1. Sn$_{3}$S$_{2}$Te$_{3}$Se, two-dimensional crystal: DFT (LDA) calculated direct gap E$_{g}$,dir 0.582 eV
2. LaGa$_{2}$ in No. 191: CHGNet 0.3.0 (machine-learned potential) (remark: without LO-TO splitting) highest phonon wavenumber at q = 0 (without LO–TO splitting) 83 cm⁻¹
3. InGa$_{3}$Se$_{2}$S$_{2}$ in No. 156: HSE06@PBE calculated bandgap 1.69 eV
4. TiTaW$_{2}$ in No. 164, uniaxial strain ε = +1% along [11$\bar{2}$0]: DFT-PBEsol D(E) averaged from about 0.4 eV below to about 0.4 eV above E$_{F}$ 1.000 states/eV per atom, strain energy 0.983 meV/atom, uniaxial stress (+ tensile, − compressive) 2.001 GPa
5. Mg2CeLa in Fm-3m: DFT-PBEsol net magnetization 0.22 μB/atom
6. rock salt lanthanum nitride, uniaxial strain ε = +2.4% along [001]: MACE-MPA-0 (machine-learned potential) V/N 18.8 Å^3/atom; vs observed: unstrained LaN (Fm-3m): volume = 18.62 Å³/atom (diffraction)
7. Re$_{3}$Ga in No. 63: DFT (r2SCAN) E$_{f}$ 0.07 eV/atom
8. platinum disulfide, two-dimensional crystal, +4% equibiaxial in-plane strain: hybrid DFT (HSE06) calculated bandgap 2.30 eV
9. TiNbCSi in No. 160, under 6 GPa pressure: DFT-PBE unit-cell edge length a 3.046 Å, cell parameter along the c axis 19.77 Å, volumetric mass density 5.673 g/cc, nearest-neighbor distance averaged over all atoms 2.266 Å, mean bond length between the Nb site and its 3 nearest neighbours 2.175 Å
10. ordered Sn$_{0.4}$Si$_{0.6}$ in No. 44, biaxial ε$_{∥}$ = +0.5%, (100) plane: GFN1-xTB (tight binding) strain energy 0.595 meV/atom, average in-plane stress (σ$_{xx}$ + σ$_{yy}$)/2 (tensile > 0) 0.634 GPa
11. HfZrTiTe$_{6}$ in No. 156, biaxial ε$_{∥}$ = -0.75%, (0001) plane: optB88-vdW V/N 30.3 Å^3/atom
12. BaHg$_{2}$As$_{2}$ in No. 139: PET-OMat-S (machine-learned potential) V/N 28.3 Å^3/atom
13. Ti$_{4}$GeC$_{3}$ in No. 215: GFN1-xTB (tight binding) minimum optical phonon frequency ω$_{min}$ at the Γ point (imaginary modes negative) 84.97 cm⁻¹
14. SnSc$_{2}$Se$_{4}$, two-dimensional crystal: DFT-PBEsol calculated bandgap 0.40 eV
15. Pb3ZrTi2O9 in P4mm: DFT-PBE unit-cell edge length a 3.916 Å, cell parameter along the c axis 14.13 Å, volumetric mass density 7.299 g/cc, nearest-neighbor distance averaged over all atoms 2.034 Å, min. O–1NN distance 1.740 Å, maximum first-shell O–neighbour separation r$_{max}$ 2.074 Å
16. ordered Si$_{0.5}$Ge$_{0.5}$ in No. 25: DFT-PBEsol (remark: doubtful: it includes the strain energy of another functional's geometry) E$_{f}$ 0.02 eV/atom